In6SnTe10 in R-3m was studied in HSE06+D3(BJ), where its computed band gap equals 0.00 eV.

SnWS2Se2 in P-3m1 was studied in mBEEF (remark: doubtful: it includes the strain energy of another functional's geometry), where its energy of formation equals -0.20 eV/atom.

Sn4CuAuPd2 in P312 was studied in vdW-DF3-opt2 (remark: doubtful: it includes the strain energy of another functional's geometry), where its energy relative to the P-3m1 order equals 11.83 meV/atom.

Experimentally, Bi2OS2 (P4/nmm) has an optical gap of 0.99 eV (from a Tauc plot that assumes a direct transition, at an unstated temperature, by diffuse reflectance, on a powder). Bi2OS2 in P4/nmm was studied in r2SCAN, where its computed smallest direct gap equals 1.100 eV.

W2TiTa in Pm-3m was studied in EAM (force field), where its bulk modulus equals 217 GPa.

Within r2SCAN, Ru4MoTi5 in P4/mmm (+1.5% [001]/[110] shear strain) is found to have a density of states within about 0.2 eV of the Fermi level of 0.494 states/eV per atom, an energy relative to the unstrained cell of 0.716 meV/atom and a shear stress of 1.106 GPa.

Within HSE06, TlOsBr6 in R-3m (+0.75% [11-20] uniaxial strain) is found to have a net moment of 0.00 μB/atom.

Within vdW-DF2, SiGe2C in P3m1 is found to have a density of states within about 0.2 eV of the Fermi level of 0.252 states/eV per atom.